Calculated properties

With r2SCAN+D3(BJ), we obtain for alpha-OSn (#129) a lattice constant a of 3.800 Å, a lattice constant c of 4.769 Å, a density of 6.497 g/cm³, a mean distance to the nearest neighbour of 2.221 Å and a mean distance from Sn to its 4 nearest neighbours of 2.221 Å. Experiment gives it a = 3.796 Å (litharge type (B10)) and a density of 6.446 g/cm³ (tetragonal).
With r2SCAN, we obtain for bismuth-site germanium (site 2 of 2) in Bi2IrLiO6 (#146) (1 out of 6) a lattice constant a of 5.517 Å, a lattice constant c of 13.97 Å, a mean distance from the doped site to its 6 nearest neighbours of 1.977 Å and a change in volume per atom of -2.755 %.
Calculations on selenium-site chlorine (site 1 of 2) in Se2TeZn3 (#156) (1 out of 8) with r2SCAN yield a lattice constant a of 4.157 Å, a lattice constant c of 10.06 Å, a mean distance from the doped site to its 4 nearest neighbours of 2.634 Å and a change in volume per atom of 1.869 %.
Calculations on BaMgCu2 (R-3m) with r2SCAN yield a lattice constant a of 4.539 Å and a lattice constant c of 16.71 Å.
Calculations on Sn2HgBi2 (P4/mbm) with PBEsol yield a lattice constant a of 8.600 Å, a lattice constant c of 3.953 Å, a density of 9.723 g/cm³, a mean distance to the nearest neighbour of 3.220 Å and a shortest distance between two atoms of 3.200 Å.
Calculations on HfS6SnTi (#146) with rVV10 yield a lattice constant a of 6.293 Å, a lattice constant c of 17.51 Å, a density of 4.459 g/cm³, a mean distance to the nearest neighbour of 2.493 Å and a mean spacing of the layers of 5.837 Å.
Calculations on Hg2AsCl2 (C2/m) with r2SCAN yield a lattice constant a of 14.10 Å, a lattice constant b of 8.298 Å and a lattice constant c of 9.000 Å.
With r2SCAN, we obtain for aluminum-site gallium in Al2Cu4Ti3 (#164) (1 out of 8) a lattice constant a of 4.262 Å, a lattice constant c of 7.950 Å, a mean distance from the doped site to its 14 nearest neighbours of 2.795 Å and a change in volume per atom of -0.131 %.
Calculations on TaNbN2 (P-3m1) with r2SCAN yield a lattice constant a of 2.920 Å and a lattice constant c of 5.868 Å.
With r2SCAN, we obtain for copper-site nickel (next to 6 Cu and 6 Ti) in Al2CuTi (#166) (1 out of 8) a lattice constant a of 2.830 Å, a lattice constant c of 52.00 Å, a mean distance from the doped site to its 12 nearest neighbours of 2.744 Å and a change in volume per atom of -0.593 %.
Calculations on yttrium-site calcium in delafossite CuO2Y (#166) (1 out of 7) with r2SCAN yield a lattice constant a of 3.520 Å, a lattice constant c of 17.14 Å, a mean distance from the doped site to its 6 nearest neighbours of 2.361 Å and a change in volume per atom of 0.110 %.
With PBEsol, we obtain for a (100) film of CuPd2Sc (~10 Å thick ({110} of the parent tetragonal lattice)) a lattice constant a of 4.025 Å, a lattice constant b of 7.324 Å, a mean distance to the nearest neighbour of 2.676 Å and a height between the outermost atoms of 7.997 Å.
Calculations on elpasolite F6NaNiRb2 with r2SCAN (remark: doubtful: the run may have ended in a false, metastable or unconverged electronic or spin state) yield a lattice constant a of 8.368 Å, a density of 4.155 g/cm³, a mean distance to the nearest neighbour of 2.159 Å and a shortest distance between two atoms of 1.912 Å. Measurements on it find a = 8.37 Å (powder).
With r2SCAN, we obtain for AlV3 (#65) a lattice constant a of 3.069 Å, a lattice constant b of 4.237 Å, a lattice constant c of 8.428 Å, a density of 5.449 g/cm³, a mean distance to the nearest neighbour of 2.566 Å and a shortest distance between two atoms of 2.550 Å.
With r2SCAN, we obtain for Ru substituting for Cu in chalcopyrite CuGaSe2 (I-42d) (1 in 10) a lattice constant a of 5.623 Å, a lattice constant c of 11.13 Å, a mean distance from the doped site to its 4 nearest neighbours of 2.489 Å and a change in volume per atom of 0.808 %.
With r2SCAN+D3(BJ), we obtain for rhombohedral Bi2Te3 a lattice constant a of 4.392 Å and a lattice constant c of 31.63 Å. In the lab, it shows a = 4.384, c = 30.45 Å (rhombohedral, X-ray powder diffraction).